DFT results

ScInGa2O6 (scandium indium gallium oxide) (space group No. 146)
functional: MACE-MPA-0 (machine-learned potential)
remark: without LO-TO splitting
highest Γ-point phonon frequency: 613 cm⁻¹

chalcopyrite GaCuSe2 (space group No. 122), 1 GPa
functional: PET-OMat-S (machine-learned potential)
remark: without LO-TO splitting
highest Γ-point phonon frequency: 235 cm⁻¹
measured: GaCuSe2 (chalcopyrite, I-42d) at ambient pressure: highest zone-centre phonon 273 cm⁻¹ (single crystal, E mode, Raman)

InGaSe3 (indium gallium selenide) (space group No. 194)
functional: MACE-MPA-0 (machine-learned potential)
remark: without LO-TO splitting
highest Γ-point phonon frequency: 234 cm⁻¹

AlGa2SbAs2 (space group No. 156)
functional: PET-MAD-S 1.6 (machine-learned potential)
remark: without LO-TO splitting
highest Γ-point phonon frequency: 362 cm⁻¹

HfZn2SiO6 (space group No. 146)
functional: SevenNet-0 (machine-learned potential)
remark: without LO-TO splitting
highest Γ-point phonon frequency: 772 cm⁻¹

Sr2AlNbO6 (strontium aluminum niobium oxide) (space group No. 123)
functional: DFT (PBE)
remark: without LO-TO splitting
highest Γ-point phonon frequency: 733 cm⁻¹

WS3 (tungsten sulfide) (space group No. 221), under biaxial strain of +4.5% in the (001) plane, other dimensions fixed
functional: optB88-vdW
remark: without LO-TO splitting
highest Γ-point phonon frequency: 326 cm⁻¹

Pb3BrI5 (space group No. 156)
functional: optB88-vdW
remark: without LO-TO splitting
highest Γ-point phonon frequency: 125 cm⁻¹

BaPbO2 (space group P4/mmm)
functional: MACE-MPA-0 (machine-learned potential)
remark: without LO-TO splitting
highest Γ-point phonon frequency: 255 cm⁻¹

LaReSbBi (space group I4/mmm)
functional: MACE-MPA-0 (machine-learned potential)
remark: without LO-TO splitting
highest Γ-point phonon frequency: 144 cm⁻¹

NaPF6 (space group No. 148)
functional: SevenNet-0 (machine-learned potential)
remark: without LO-TO splitting
highest Γ-point phonon frequency: 759 cm⁻¹

alpha-Ti (space group No. 194), (0001) in-plane biaxial strain of -2.4%
functional: r2SCAN meta-GGA
remark: without LO-TO splitting
highest Γ-point phonon frequency: 192 cm⁻¹

cuprite Cu2O, [001] axis strained uniaxially by +0.75%
functional: MACE-MPA-0+D3(BJ) (machine-learned potential)
remark: without LO-TO splitting
highest Γ-point phonon frequency: 634 cm⁻¹
measured: unstrained Cu2O (cuprite, Pn-3m): highest zone-centre phonon 605 cm⁻¹ (single crystal, infrared reflectance with Kramers-Kronig transformation)

RuNiGe2 (ruthenium nickel germanide) (space group No. 26)
functional: PET-OMat-S (machine-learned potential)
remark: without LO-TO splitting
highest Γ-point phonon frequency: 273 cm⁻¹

SnSi11 (tin silicide) (space group No. 115)
functional: DFT (PBEsol)
remark: without LO-TO splitting
highest Γ-point phonon frequency: 495 cm⁻¹

NaBiO2 (sodium bismuth oxide) (space group No. 166)
functional: DFT (PBE)
remark: without LO-TO splitting
highest Γ-point phonon frequency: 456 cm⁻¹

SiGe (space group No. 164)
functional: DFT-LDA
remark: without LO-TO splitting
highest Γ-point phonon frequency: 492 cm⁻¹
measured: Si0.5Ge0.5 (diamond-type random alloy, Fd-3m): highest zone-centre phonon 490 cm⁻¹ (film, 300 K, Raman scattering)

Au2O3Br (space group No. 166)
functional: SevenNet-0 (machine-learned potential)
remark: without LO-TO splitting
highest Γ-point phonon frequency: 482 cm⁻¹

zinc-blende CuBr, (001) in-plane biaxial strain of +2%
functional: GFN1-xTB (tight binding)
remark: without LO-TO splitting
highest Γ-point phonon frequency: 168 cm⁻¹
measured: unstrained CuBr (F-43m): highest zone-centre phonon 135 cm⁻¹ (77 K, inelastic neutron scattering)

L12 MnNi3
functional: DFT (PBE)
remark: without LO-TO splitting
highest Γ-point phonon frequency: 282 cm⁻¹

TiLaO2Te (space group No. 123)
functional: SevenNet-0 (machine-learned potential)
remark: without LO-TO splitting
highest Γ-point phonon frequency: 344 cm⁻¹

Li-Ca-Cu compound LiCaCu4 (space group No. 65)
functional: AM05
remark: without LO-TO splitting
highest Γ-point phonon frequency: 445 cm⁻¹

rock-salt TaC, under biaxial strain of -3% in the (001) plane, other dimensions fixed
functional: DFT (PBE)
remark: without LO-TO splitting
highest Γ-point phonon frequency: 641 cm⁻¹

Mg3ZnO4 (magnesium zinc oxide) (space group No. 221), +3.6% [001]/[110] shear strain
functional: PET-OMAD-S (machine-learned potential)
remark: without LO-TO splitting
highest Γ-point phonon frequency: 526 cm⁻¹

rock-salt GeS, 5 GPa
functional: DFT (PBEsol)
remark: doubtful; without LO-TO splitting
highest Γ-point phonon frequency: 39 cm⁻¹

LiBS2 (space group No. 156), [0001] axis strained uniaxially by +2%
functional: DFT-LDA
remark: without LO-TO splitting
highest Γ-point phonon frequency: 930 cm⁻¹

Hg2CdSeTe2 (space group No. 156)
functional: Stillinger-Weber (force field)
remark: without LO-TO splitting
highest Γ-point phonon frequency: 237 cm⁻¹

CuLaNCl (space group No. 160), 6 GPa
functional: DFT (PBE)
remark: without LO-TO splitting
highest Γ-point phonon frequency: 678 cm⁻¹

pyrochlore Ti2La2O7, under biaxial strain of +2% in the (001) plane, other dimensions fixed
functional: MACE-MPA-0 (machine-learned potential)
remark: without LO-TO splitting
highest Γ-point phonon frequency: 655 cm⁻¹

La2CuTiSe6 (space group Fm-3m)
functional: MACE-MPA-0 (machine-learned potential)
remark: without LO-TO splitting
highest Γ-point phonon frequency: 252 cm⁻¹

KLiAu2S2 (space group Amm2), +1.6% biaxial strain in the (001) plane, other dimensions held
functional: r²SCAN+D3(BJ)-ATM
remark: without LO-TO splitting
highest Γ-point phonon frequency: 335 cm⁻¹

NbV3O8 (space group P2/m)
functional: MACE-MPA-0 (machine-learned potential)
remark: without LO-TO splitting
highest Γ-point phonon frequency: 646 cm⁻¹